First-principles data

Task: estimate the r²SCAN result for La3TiAl2O9 (P-3m1).
Answer: lattice parameter a 5.431 Å, unit-cell parameter c 6.645 Å, D_calc 6.482 g cm⁻³, average nearest-neighbor distance ⟨dNN⟩ 2.055 Å, distance from aluminum to the closest atom in its first coordination shell 1.878 Å and maximum distance from Al to its first-shell neighbors 1.897 Å

Q: What does r²SCAN+rVV10 give for Li14Mn2O9 (P-3) (+3% biaxial strain in the (0001) plane, other dimensions held)?
A: The maximum atom-resolved spin moment is 4.011 μ_B, the total energy per atom referenced to zero strain is 9.307 meV atom⁻¹ and the average of the two in-plane principal stresses (tension taken as positive) is 5.029 GPa.

Task: estimate the PBEsol result for Cd4SiGe3N8 (P-4, #81).
Answer: volume 12.7 Å³/atom

Q: What does HSE12s give for TiPt2Al (Fm-3m)?
A: The volume is 15.1 Å³/atom.

Q: What does LDA give for PbSnS2 (Amm2) (on the lattice of PbSnSe2)?
A: The hole eff. mass (directional harmonic avg.) is 0.163 mₑ.

Q: What does r²SCAN give for BiSr3O6 (R-3, #148) (-0.5% uniaxial strain along [0001])?
A: The average lateral strain is 0.100 %.

Task: estimate the HSE06 result for SiC (P3m1, #156) (+2.25% shear strain between [11-20] and [0001]).
Answer: calculated Eg (direct) 3.827 eV, optical transition energy (median) 8.878 eV, total energy per atom referenced to zero strain 2.814 meV atom⁻¹ and shear stress 3.903 GPa
When unstrained SiC (cubic, F-43m) is measured, the smallest direct gap is 6.0 eV (300 K).

Q: What does PBEsol give for HgCu2SiS4 (I-42m, #121) (at 4 GPa)?
A: The hole eff. mass (directional harmonic avg.) is 0.393 mₑ.

Q: What does MACE-MPA-0 (machine-learned potential) give for Co6Rh (C2/m)?
A: The bulk elastic modulus is 205 GPa.

Q: What does SevenNet-0+D3(BJ) (machine-learned potential) give for Cd3ZnS3Te (P3m1) (remark: without LO-TO splitting)?
A: The highest Γ-point phonon frequency is 304 cm-1.

Task: estimate the MACE-MPA-0 (machine-learned potential) result for In3Mn2 (P4/m, #83) (remark: not the ground state).
Answer: E_f 0.22 eV atom⁻¹

Task: estimate the PBEsol result for Cu2UP2O10 (C2/m, #12) (+1% biaxial strain in the (010) plane).
Answer: maximum distance from O to its first-shell neighbors 1.812 Å and strain perpendicular to the (010) plane -0.706 %

Task: estimate the rev-vdW-DF2 result for AgH4WNTe4 (I-4, #82).
Answer: volume 21.4 Å³/atom

Task: estimate the r²SCAN result for Al2Au5Ca2 (P4/mmm, #123) (+0.5% biaxial strain in the (100) plane) (remark: doubtful).
Answer: average DOS within approximately ±0.2 eV of the Fermi level 0.416 states/eV per atom

Task: estimate the r²SCAN result for NiCuZr4 (I422, #97).
Answer: D_calc 7.236 g cm⁻³, average nearest-neighbor distance ⟨dNN⟩ 2.719 Å, lattice parameter a 6.575 Å, unit-cell parameter c 5.172 Å and mean bond length between the Cu site and its 10 nearest neighbours 2.746 Å

Task: estimate the HSE06 result for GaCuSe2 (P4_2/m, #84).
Answer: calculated Eg (direct) 3.526 eV and optical transition energy (median) 6.848 eV
In experiments on GaCuSe2 (chalcopyrite, I-42d), the band gap is 1.7 eV (direct).

Task: estimate the PBEsol result for Pd3CuSn2Sb6 (R-3).
Answer: E_f -0.24 eV atom⁻¹

Q: What does PET-OMat-S (machine-learned potential) give for TiZrBi (P4/nmm) (remark: doubtful: the cell is unstable against strain in DFT)?
A: The Voigt–Reuss–Hill shear modulus is 20.03 GPa, the polycrystalline Young's modulus (Hill) is 55.43 GPa, the elastic stiffness constant C11 is 92.79 GPa, the elastic stiffness constant C12 is 81.21 GPa, the elastic stiffness constant C13 is 45.68 GPa and the elastic stiffness constant C33 is 195.2 GPa.

Q: What does PBEsol give for Zn4NiPt5 (P4/mmm, #123)?
A: The E_f is -0.45 eV atom⁻¹.

Q: What does r²SCAN+D3(BJ) give for C8O4Se2 (Pnnm, #58) (at 2 GPa)?
A: The lattice parameter a is 3.781 Å, the unit-cell parameter b is 8.694 Å, the unit-cell parameter c is 11.38 Å, the D_calc is 2.824 g cm⁻³, the average nearest-neighbor distance ⟨dNN⟩ is 1.348 Å and the distance from carbon to the closest atom in its first coordination shell is 1.201 Å.
Measurements on C8O4Se2 (Pnnm) find a = 4.155, b = 8.943, c = 11.601 Å (diffraction, on the paper's own axes).

Q: What does PBEsol give for MoBaSe4 (I4_1/a, #88)?
A: The calculated Eg (direct) is 0.526 eV.

Q: What does PET-MAD-S 1.6 (machine-learned potential) give for TiAlLaO5 (C2/c, #15) (-1.5% biaxial strain in the (001) plane)?
A: The volume is 12.3 Å³/atom.

Task: estimate the PET-OMat-S (machine-learned potential) result for NiFe2Si (P4/mmm, #123).
Answer: volume 11.2 Å³/atom

Task: estimate the DD-r²SCANH result for AlIn3P3As (P3m1, #156).
Answer: calculated Eg 1.51 eV